DFT results

DFT-PBEsol predicts that rhombohedral Cd₄MgS₅ in No. 160 has an elastic constant C13 of 42.84 GPa, an elastic constant C33 of 95.01 GPa, an elastic constant C44 of 15.31 GPa, a Poisson's ratio (Hill average) of 0.367, a longitudinal speed of sound in a polycrystal of 4.400 km/s and a transverse speed of sound in a polycrystal of 2.017 km/s.

DFT-r2SCAN predicts that orthorhombic F₆NO₂Pt in No. 65 (at a pressure of 3 GPa) has a density of states within about 0.2 eV of the Fermi level of 0.523 states/eV per atom, a spin polarisation near the Fermi level of -93.70 % and a largest spin moment on one atom of 0.412 μB.

DFT-PBEsol gives monoclinic cobalt monosilicide in No. 14 a volume of 10.6 Å³/atom.

rVV10 gives triclinic Hf₂S₅SeTi in No. 1 a hole mass (harmonic mean over directions) of 0.601 m_e, a shear modulus (Hill average) of 25.22 GPa, a Young's modulus (Hill average) of 62.38 GPa, a highest zone-centre vibration of the computed cell of 318.8 cm⁻¹, an energy of mixing from Hf2TiSe6 and Hf2TiS6 in the R-3 structure of 0.687 meV/atom and a Poisson's ratio (Hill average) of 0.237.

DFT-PBEsol gives hexagonal KSiTl in No. 187 a lowest optical phonon at the zone centre (negative if imaginary) of -47.40 cm⁻¹.

DFT-PBEsol predicts that rhombohedral Ge₂La₂Se in No. 166 (sheared by +1.5% between the [0001] and [112̄0] axes) has a density of states within about 0.2 eV of the Fermi level of 0.366 states/eV per atom, an energy relative to the unstrained cell of 0.895 meV/atom and a shear stress of 0.764 GPa.

DFT-r2SCAN gives L10-ordered IrMn (+2.25% [001] uniaxial strain) a density of states within about 0.4 eV of the Fermi level of 1.132 states/eV per atom, a highest zone-centre vibration of the computed cell of 243.7 cm⁻¹, a largest spin moment on one atom of 3.485 μB, an energy relative to the unstrained cell of 3.552 meV/atom and a uniaxial stress, positive in tension of 3.396 GPa.

DFT-PBEsol gives rhombohedral potassium azide in No. 166 a volume of 20.0 Å³/atom. Experimentally, KN3 (I4/mcm) has a volume of 16.62 Å³/atom (diffraction).

DFT-HSE06 gives orthorhombic Ag₃Ca₂ in No. 71 a density of states within about 0.2 eV of the Fermi level of 0.422 states/eV per atom.

CHGNet 0.3.0 (machine-learned potential) predicts that rhombohedral Al₃InN₄ in No. 160 (+1.2% (0001) biaxial strain) has an energy relative to the unstrained cell of 2.983 meV/atom and a mean in-plane stress, positive in tension of 3.378 GPa.

DFT-r2SCAN gives trigonal Cu₂P₂Zr in No. 164 a formation energy of -0.78 eV/atom.

DFT-HSE06 predicts that GaAl6As7 in I-4m2 has a theoretical smallest direct gap of 2.122 eV.

MACE-MPA-0 (machine-learned potential) gives Cd4SnGeO8 in C2/m (+1.5% biaxial strain in the (010) plane, other dimensions held) an energy relative to the unstrained cell of 5.436 meV/atom and a mean in-plane stress, positive in tension of 4.060 GPa.

DFT-r2SCAN gives tetragonal AgSc₂Zr₂ in No. 139 a lattice constant a of 3.226 Å, a lattice constant c of 21.25 Å, a density of 5.711 g/cm³ and a mean distance to the nearest neighbour of 3.070 Å.

DFT-HSE06 gives tetragonal HMg₂Sb in No. 129 a theoretical band gap of 0.00 eV.

WC gives Na2AuF in R-3m a density of states within about 0.2 eV of the Fermi level of 0.178 states/eV per atom and a mean Fermi velocity of 8.951 10⁵ m/s.